Simulation summary

We ran PET-MAD-S 1.6 (machine-learned potential) on La2Au6Al intermetallic (P-3m1, trigonal) and found that its volume per atom is 22 Å^3/atom.
We ran r2SCAN meta-GGA on Ag7Ni3 intermetallic (C2/m, monoclinic) and found that its volume per atom is 15 Å^3/atom.
When Rb2K2MgP2 (R-3m) is calculated with PBEsol+D3, the volume per atom is 37 Å^3/atom.
We ran r2SCAN meta-GGA on Ta2IrAl3 intermetallic (P6_3/mmc, hexagonal) (P = 4 GPa) and found that its volume per atom is 15 Å^3/atom.
When Co3Pd5 intermetallic (P2/m, monoclinic) is calculated with DFT (PBEsol) (remark: not the ground state), the volume per atom is 13 Å^3/atom.
We ran r2SCAN meta-GGA on Sr2PbSb2 (strontium lead antimonide) (Cmc2_1, orthorhombic) and found that its volume per atom is 36 Å^3/atom.
When ordered K0.5Na0.5TaO3 (Amm2, orthorhombic) ((100) in-plane biaxial strain of +1.5%) is calculated with DFT (PBEsol), the volume per atom is 13 Å^3/atom.
When ordered Hf0.5Zr0.5Mo2O8 (C2, monoclinic) (P = 5 GPa) is calculated with SevenNet-0 (machine-learned potential), the volume per atom is 13 Å^3/atom.
We ran EAM (force field) on CuAl (Cmcm) (remark: doubtful: it relaxed to a cell whose proportions differ from the given one's by over 8%) and found that its volume per atom is 13 Å^3/atom. When CuAl (C2/m) is measured, the volume is 14.03 Å³/atom (diffraction).
We ran PET-MAD-S 1.6+D3(BJ) (machine-learned potential) on Na2K2PoTe (P4/nmm, tetragonal) and found that its volume per atom is 34 Å^3/atom.
We ran r²SCAN+D3(BJ) on Hf2Se3 (hafnium selenide) (C2/m, monoclinic) and found that its volume per atom is 22 Å^3/atom.
When Ti2Zn3Rh3 (R-3m) is calculated with PET-OMat-S (machine-learned potential), the volume per atom is 14 Å^3/atom.
When Si2C3 (Imma, orthorhombic) is calculated with rVV10, the volume per atom is 11 Å^3/atom.
When Ba4NiNbO8 (barium nickel niobium oxide) (Cmmm, orthorhombic) is calculated with DFT (PBEsol), the volume per atom is 15 Å^3/atom.
We ran DFT-LDA on NaBaCdSb (sodium barium cadmium antimonide) (F-43m, cubic) and found that its volume per atom is 30 Å^3/atom.
We ran MACE-MPA-0 (machine-learned potential) on UCu2Si2 (uranium copper silicide) (P4/nmm, tetragonal) and found that its volume per atom is 16 Å^3/atom. In experiments on UCu2Si2 (I4/mmm), the volume is 15.75 Å³/atom (diffraction).
We ran SOGGA11 on La3SnO2 (lanthanum tin oxide) (I4/mmm, tetragonal) and found that its volume per atom is 23 Å^3/atom.
We ran r2SCAN meta-GGA on Ca7As3O2 (I4/mmm, tetragonal) and found that its volume per atom is 22 Å^3/atom.
We ran DFT (PBEsol) on Cd7BeS7Se (R3m) and found that its volume per atom is 24 Å^3/atom.
We ran r2SCAN meta-GGA on CaNb2S6 (calcium niobium sulfide) (C2/m, monoclinic) ([100] axis strained uniaxially by -3%) and found that its volume per atom is 24 Å^3/atom.
When MoTa2Te3S3 (Cm, monoclinic) is calculated with r²SCAN+D3(BJ), the volume per atom is 23 Å^3/atom.
We ran r2SCAN meta-GGA on Au3Cd intermetallic (I4/mmm, tetragonal) ([110] axis strained uniaxially by +2%) and found that its volume per atom is 18 Å^3/atom. Experiment gives unstrained Au3Cd (P4/mmm) a volume of 17.46 Å³/atom (diffraction).
When B20 manganese monosilicide (P2_13, cubic) is calculated with revTPSS, the volume per atom is 11 Å^3/atom. Experimentally, it has a volume of 11.82 Å³/atom (diffraction).
When SnSeO (P3_1, trigonal) is calculated with r2SCAN meta-GGA, the volume per atom is 25 Å^3/atom.
We ran DFT (PBEsol) on TiTa2Mo5 intermetallic (I4/mmm, tetragonal) and found that its volume per atom is 16 Å^3/atom.
When Ti2MoGe6 (titanium molybdenum germanide) (C222, orthorhombic) ((001) in-plane biaxial strain of +0.5%) is calculated with r²SCAN+SOC, the volume per atom is 16 Å^3/atom.
When Zr2NbNi4Si4 (zirconium niobium nickel silicide) (Imm2, orthorhombic) is calculated with MACE-MPA-0 (machine-learned potential), the volume per atom is 14 Å^3/atom.
We ran HSE06 hybrid DFT on Zr2FeSi3 (zirconium iron silicide) (P6_3/mmc, hexagonal) and found that its volume per atom is 14 Å^3/atom.
We ran MACE-MPA-0 (machine-learned potential) on ordered In0.5Al0.5P0.25As0.75 (Cmm2, orthorhombic) ((001) in-plane biaxial strain of +3%) and found that its volume per atom is 26 Å^3/atom.
When Ni5GaP (nickel gallium phosphide) (P4/mmm, tetragonal) is calculated with AM05, the volume per atom is 11 Å^3/atom.
We ran GAM on GaInO3 (gallium indium oxide) (P2/m, monoclinic) and found that its volume per atom is 19 Å^3/atom. Experimentally, GaInO3 (P63/mmc) has a volume of 11.42 Å³/atom (diffraction).
We ran DFT-LDA on silicon monoselenide (C2/m, monoclinic) and found that its volume per atom is 25 Å^3/atom.